DFT results

According to DFT-PBEsol, neutral interstitial hydrogen in sodium hydrosulfide (#11) (36-atom simulation cell) has a net spin magnetic moment per cell of 1 μ_B and a maximum site-projected spin moment of 0.228 μ_B.
At the DFT (LDA) level, a (11-20)-oriented AlSc2 surface (#194) (7.3 Å thick film) shows a mean density of states in a window of roughly ±0.2 eV centred on E_F of 1.362 states/eV per atom.
According to DFT-PBEsol, the (11-20) surface of AuCuSn2 (P-3m1) (6.3 Å film) has a surface energy σ of 0.92 J/m^2.
At the r2SCAN+D3(BJ) level, a (010)-oriented alpha-gallium surface (3.8 Å thick film) (remark: doubtful) shows a mean density of states in a window of roughly ±0.2 eV centred on E_F of 0.385 states/eV per atom.
At the PET-OMat-S (machine-learned potential) level, PbHgS2 (#123) shows an atomic volume of 24.5 Å3/atom.
At the SevenNet-l3i5 (machine-learned potential) level, Pb4SnSe5 (I4/mmm) shows a frequency of the lowest Γ-point optical mode (negative values denote imaginary frequencies) of -57.44 cm⁻¹.
According to PBE0@PBE, WMo3Te8 (Pmm2) has a calculated largest gap near E_F of 1.772 eV and a calculated E_LUMO − E_HOMO of 1.772 eV.
According to DFT-PBE, hafnium nitride (#194) has a mean density of states in a window of roughly ±0.2 eV centred on E_F of 0.237 states/eV per atom and a Fermi velocity averaged over the Fermi surface of 7.342 10⁵ m/s.
At the DFT-PBEsol level, a (10-11)-oriented AlCu4 surface (#166) (6.8 Å thick film) shows an average distance from each atom to its closest neighbor of 2.455 Å, a height difference between the highest and lowest nuclei in the film of 5.677 Å and a shortest interatomic distance d_min of 2.442 Å.
At the WC level, a substitutional zinc impurity at the aluminum site (site 3 of 5) in Al5GaP3As3 (#156) (1 in every 20 substituted) (remark: doubtful: it includes the strain energy of another functional's geometry) shows an energy of substitution of 1.23 eV.
At the DFT-PBE level, a neutral missing silicon atom (site 1 of 2) in ZrHfSi2O8 (#119) (36-atom simulation cell) shows an average outward breathing displacement of the defect's nearest neighbours of 0.075 Å and a maximum host-atom displacement Δr_max of 0.102 Å.
At the DFT (LDA) level, Al2NAs (#156) shows an atomic volume of 15.5 Å3/atom.
At the DFT-PBEsol level, Ga5Pd (#140) shows an a of 6.395 Å and a unit-cell parameter c of 9.919 Å. Measurements on it find a = 6.435, c = 9.987 Å (powder XRD).
According to DFT-r2SCAN, a slab model of the (110) surface of indium antimonide (approximately 9 Å thick) has a calculated minimum direct energy gap of 1.000 eV.
At the DFT-PBE level, a (010)-oriented PdPtSi2 surface (#11) (3.6 Å thick film) shows a surface energy σ of 1.14 J/m^2.
According to DFT-PBE, Hg2MgS2Se (#156) (remark: doubtful) has an enthalpy of formation of -0.52 eV/atom.
According to DFT (LDA), the (10-10) surface of breithauptite (NiSb) (P63/mmc) (6.8 Å film) has a mean density of states in a window of roughly ±0.2 eV centred on E_F of 0.850 states/eV per atom.
At the DFT-PBEsol level, a substitutional scandium impurity at the hafnium site in Ti3HfSi4 (#6) (1 in every 4 substituted) shows a mean density of states in a window of roughly ±0.4 eV centred on E_F of 0.398 states/eV per atom.
At the PBE+rVV10L+U level, a 2D slab of CrVO2Br2 (remark: doubtful: it includes the strain energy of another functional's geometry) shows an E_mix (reference: VOBr and CrOBr sheets of the same type) of 21.06 meV per atom.
At the PET-OMat-S (machine-learned potential) level, a neutral niobium-on-tungsten antisite in WNbSe4 (#187) (24-atom supercell, referenced to the pure elements) (remark: doubtful: it includes the strain energy of another functional's geometry) shows a formation energy of -1.15 eV.
At the DFT-PBE level, a neutral interstitial hydrogen atom in GaInCdSe4 (#82) (35-atom supercell, referenced to the pure elements) (remark: doubtful) shows a formation energy of 1.34 eV.
At the DFT-PBEsol level, the (100) surface of MnVO4 (Cmmm) (12.6 Å film) shows a vacuum work function of 6.24 eV.
According to DFT-PBE, a substitutional carbon impurity at the nitrogen site (next to 3 Ti) in Sn3Ti3N8 (#174) (12.5% C-doped) has an a of 8.795 Å, a unit-cell parameter c of 3.342 Å, an average bond length at the dopant site (3 nearest neighbors) of 2.025 Å and a change in cell volume per atom of 2.592 %.
According to DFT-PBEsol, a (111)-oriented iron surface (#225) (9.8 Å thick film) (remark: doubtful) has an average distance from each atom to its closest neighbor of 2.351 Å, a height difference between the highest and lowest nuclei in the film of 7.732 Å and a shortest interatomic distance d_min of 2.337 Å.